vdW-DF-C09 gives Pb6Se5Te (space group P-3m1) (remark: doubtful) a hole mass (harmonic mean over directions) of 0.130 m_e.

LDA gives a sheet of BSe (space group Fmm2) (1 layer) a hole mass (harmonic mean over directions) of 0.216 m_e.

SG4 predicts that SrCaCr2O8 (space group I-4m2) has a hole mass (harmonic mean over directions) of 5.298 m_e.

r2SCAN+D3(BJ) gives an ultrathin sheet of SnSSe (space group C2/m) (layer count 1) a hole mass (harmonic mean over directions) of 0.414 m_e.

r2SCAN gives Al3B2As5 (space group Imm2) a hole mass (harmonic mean over directions) of 0.228 m_e.

HISS+SOC predicts that La3NOS2 (space group C2/m) (remark: doubtful) has a hole mass (harmonic mean over directions) of 1.684 m_e.

PBEsol gives HfSiGe5C7 (space group Cm) a hole mass (harmonic mean over directions) of 0.691 m_e and an energy of mixing from HfSi6C7 and HfGe6C7 in the Imm2 structure of 5.993 meV/atom.

rVV10 gives GaS2 (space group P-1) (remark: doubtful: it relaxed to a cell whose proportions differ from the given one's by over 8%) a hole mass (harmonic mean over directions) of 1.547 m_e.

rVV10 predicts that a sheet of Te2SeO7 (space group Pmn21) (2 layers) has a hole mass (harmonic mean over directions) of 1.516 m_e.

rVV10 gives an ultrathin sheet of Te2Se (space group P6_3mc) (layer count 1) a hole mass (harmonic mean over directions) of 0.793 m_e.

rVV10 gives LaHCl2 (space group Cmcm) (remark: doubtful) a hole mass (harmonic mean over directions) of 4.817 m_e.

r2SCAN gives WSeO6 (space group R-3) a hole mass (harmonic mean over directions) of 2.265 m_e and an energy of mixing from WO3 and SeO3 in the R-3c structure of -10.54 meV/atom.

r2SCAN predicts that wolframite-type FeVO4 (space group P2/c) (remark: not the ground state) has a hole mass (harmonic mean over directions) of 0.841 m_e and a largest spin moment on one atom of 4.028 μB. In the lab, FeVO4 (P-1) shows an ordered moment of 4.51 μB (for Fe, the largest of three sites, along the ellipse's major axis, at 2 K, by neutron diffraction).

LDA gives RbGaSbH (space group P3m1) a hole mass (harmonic mean over directions) of 0.085 m_e.

r2SCAN predicts that MgAg2SnSe4 (space group I-42m) has a hole mass (harmonic mean over directions) of 0.232 m_e.

optPBE-vdW predicts that ScBr2I (space group C2/m) has a hole mass (harmonic mean over directions) of 0.809 m_e.

MGGAC gives Sb2SeTe2 (space group P-1) a hole mass (harmonic mean over directions) of 0.127 m_e.

PBEsol predicts that BaSrCdAs2 (space group Cmc2_1) has a hole mass (harmonic mean over directions) of 0.233 m_e, a shear modulus (Hill average) of 25.36 GPa, a Young's modulus (Hill average) of 63.22 GPa, a Poisson's ratio (Hill average) of 0.247 and a longitudinal speed of sound in a polycrystal of 3.703 km/s.

LAK gives BaHfAs2O8 (space group C2/m) (remark: doubtful) a hole mass (harmonic mean over directions) of 3.658 m_e.

r2SCAN predicts that Cu2Bi2HfO4SeS (space group Cmcm) (remark: doubtful) has a hole mass (harmonic mean over directions) of 0.781 m_e.

vdW-DF-C09 predicts that Sr4SeSI4 (space group C2/m) has a hole mass (harmonic mean over directions) of 0.603 m_e.

SCAN gives KIBr2 (space group R-3m) a hole mass (harmonic mean over directions) of 2.084 m_e.

PBEsol gives ZrSHCl (space group R3m) a hole mass (harmonic mean over directions) of 0.829 m_e.

PBEsol gives La2InGaO6 (space group C2/m) (remark: doubtful) a hole mass (harmonic mean over directions) of 1.655 m_e.

r2SCAN predicts that FrAlPo2 (space group C2/c) has a hole mass (harmonic mean over directions) of 0.806 m_e.

PBEsol gives CaMg3F8 (space group Pm-3m) a hole mass (harmonic mean over directions) of 1.869 m_e.

PBEsol gives Ti2SnO6 (space group P-31m) a hole mass (harmonic mean over directions) of 1.304 m_e, a shear modulus (Hill average) of 111.5 GPa, a Young's modulus (Hill average) of 284.2 GPa, an elastic constant C11 of 383.3 GPa and an elastic constant C12 of 150.4 GPa.

r2SCAN predicts that GaAl2As2Sb (space group Imm2) (remark: doubtful) has a hole mass (harmonic mean over directions) of 0.210 m_e.

r2SCAN predicts that CsLu2Br7 (space group Cmmm) (remark: doubtful: two programs disagree under PBEsol) has a hole mass (harmonic mean over directions) of 1.853 m_e.

r2SCAN+rVV10 gives Mg2AgGaS4 (space group I-42m) a hole mass (harmonic mean over directions) of 1.963 m_e and a median energy of the optical transitions of 7.018 eV.

LDA gives an ultrathin sheet of SrI2 (space group R-3m) (number of layers: 2) a hole mass (harmonic mean over directions) of 2.212 m_e.

r2SCAN+rVV10 predicts that Zn4Te3Se (space group I4mm) has a hole mass (harmonic mean over directions) of 0.325 m_e, a shear modulus (Hill average) of 14.94 GPa, a Young's modulus (Hill average) of 36.71 GPa, an energy of mixing from ZnTe and ZnSe in the P4/nmm structure of 6.033 meV/atom and a Poisson's ratio (Hill average) of 0.228.